Computed values

| crystal | space group | system | experimental value | theory | result |
|---|---|---|---|---|---|
| trigonal MgPb4SeS4 | P3m1 | - | - | r2SCAN+rVV10 | formation energy from the elements -0.82 eV atom⁻¹ |
| rhombohedral Sc3Ca2N4 | R-3m | - | - | r2SCAN meta-GGA | cell volume per atom 14.7 Å³/atom |
| rhombohedral VCuO3 | R3c | gap: HSE06, wavelength: 240, period: 100, width: 30, height: 150 | - | Meep, on r2SCAN+U with the gap of HSE06 | extinction ratio of the wire grid at 240 nm 49.7 dB; transmittance of the wire-grid polariser at a wavelength of 240 nm 39 % |
| cubic N2H8HfBr6 | Fm-3m | element: N, hole: whole | - | r2SCAN, with a whole hole | position of the first maximum in the first derivative of the full-core-hole N K-edge XAS spectrum 405.2 eV; position of the lowest-energy peak in the nitrogen K-edge X-ray absorption spectrum calculated with a full 1s core hole 405.6 eV; N K-edge XANES first-peak cross section (full core hole) 10.336 Mb; position of the most intense feature in the nitrogen K-edge spectrum calculated with a full 1s hole 405.6 eV |
| omeiite (OsAs2) | Pnnm | - | density 11.21 g/cm³ (omeiite) | r2SCAN meta-GGA | crystallographic density Dx 11.04 g/cm³; energy above the convex hull of competing phases -184 meV atom⁻¹; cohesion energy 4.90 eV atom⁻¹ |
| rhombohedral BiCu3La3Sb3 | R3c | temperature: 300 | - | r2SCAN meta-GGA | largest eigenvalue of κ_lat (r2SCAN, phonon BTE, T = 300 K) 2.43 W m-1 K-1; average lattice thermal conductivity κL at 300 K without isotope scattering (Boltzmann transport equation, r2SCAN) 2.24 W m-1 K-1; four-phonon contribution to the total scattering rate of heat-carrying phonons at 300 K (BTE, r2SCAN) 5.8 %; phonon MFP at 50% of cumulative κL at 300 K from the Boltzmann transport equation with r2SCAN 28.5 nm; κph,a (300 K, r2SCAN BTE) 2.13 W m-1 K-1; κ_lat,b (300 K, BTE, r2SCAN) 2.13 W m-1 K-1 |
| cubic AuCs (311) surface | Fm-3m | - | - | r2SCAN+rVV10 | specific surface energy 0.28 J m⁻² |
| delafossite RhCuO2 | R-3m | - | volume 11.71 Å³/atom (diffraction) | r2SCAN meta-GGA | cell volume per atom 11.7 Å³/atom |
| V2Au3N | P-3m1 | - | - | DFT (PBEsol) | shear modulus 62 GPa; E-modulus 169 GPa |
| tetragonal PtMg | P4/mmm | spin-orbit: if heavy | - | the Boltzmann equation for a metal (on r2SCAN's electron-phonon coupling, with PBEsol's spin-orbit correction) | phonon-limited electrical resistivity at 300 K (r2SCAN, including any spin-orbit correction) 3.03 micro-ohm cm; phonon-limited resistivity at 300 K along the most conductive direction (r2SCAN, with any spin-orbit correction) 2.59 micro-ohm cm; resistivity anisotropy ρ_max/ρ_min (r2SCAN, with any spin-orbit correction) 1.28; r2SCAN electron mean free path at 300 K, including any spin-orbit correction 44.0 nm; Drude momentum relaxation time of electrons at 300 K in r2SCAN, with any spin-orbit coupling correction included 34.0 fs; r2SCAN resistivity of a square wire of width 8 nm at 300 K, including any spin-orbit correction 11.9 micro-ohm cm |
| tetragonal Al2Ga3YLa2O12 | I4_1/acd | - | - | r2SCAN meta-GGA | incompressibility 169 GPa |
| wurtzite AlN | - | temperature: 300, grain: 20 | thermal conductivity 285 W/(m K) (300 K) | DFT (PBEsol) | lattice thermal conductivity κl parallel to c at T = 300 K from Boltzmann transport calculations with the PBEsol functional 288.20 W m-1 K-1 |
| tetragonal Si2CS2 | I-4m2 | - | - | rev-vdW-DF2 | net spin moment 0.00 μ_B/atom |
| orthorhombic CaGeTe2 | Pmn2_1 | - | - | r2SCAN+rVV10 | incompressibility 38 GPa |
| trigonal LuSi3O | P-3m1 | - | - | r2SCAN+rVV10 | crystallographic density Dx 5.19 g/cm³; energy above the convex hull of competing phases 18 meV atom⁻¹; cohesion energy 5.78 eV atom⁻¹ |
| hexagonal ordered W0.5Mo0.5SeS | P-6m2 | - | W0.5Mo0.5SeS (alloy, P63/mmc): optical gap 1.74 eV (nanostructure, UV-Vis absorbance) | HSE06+D3 | calculated direct band gap 1.72 eV; crystallographic density Dx 7.82 g/cm³; energy above the convex hull of competing phases 11 meV atom⁻¹ |
| tetragonal HfO2 | P4_2/nmc | - | HfO2 (P21/c): volume 11.53 Å³/atom (diffraction) | HSE06 hybrid DFT | cell volume per atom 11.1 Å³/atom |
| tetragonal AuCdCuSiTe4 | I-4 | temperature: 300, bands: hse06, carriers: electrons, doping: 19 | - | strained cells' levels (r2SCAN, without spin-orbit coupling) | electron DP constant 6.2 eV |
| monoclinic Pd3Tl2Se4 | P2_1/c | - | - | HSE06 hybrid DFT | formation energy from the elements -0.38 eV atom⁻¹ |
| orthorhombic VTa2O6 | Pbcn | temperature: 300 | - | r2SCAN+U | Γ_4ph/Γ_total of heat-carrying phonons at 300 K (r2SCAN+U, BTE) 3.8 %; mean free path at which the normalized cumulative κph reaches 0.5 at 300 K in r²SCAN+U BTE calculations 69.4 nm |
| tetragonal YCa2Te3 | P4/nmm | - | - | linear response in PBEsol | electron-phonon mass enhancement parameter λ 0.45 |
| cubic NiMgTe | F-43m | - | - | r2SCAN, with independent particles | film k at 365 nm 1.92; n (film, λ = 365 nm) 2.95 |
| KRuO3 | P63/mmc | - | - | derived from displacements and Berry phases for the dielectric response (r2SCAN) | mean polar phonon frequency 318 cm^-1 |
| orthorhombic Ni5Si3 | Amm2 | - | - | r2SCAN meta-GGA | incompressibility 181 GPa |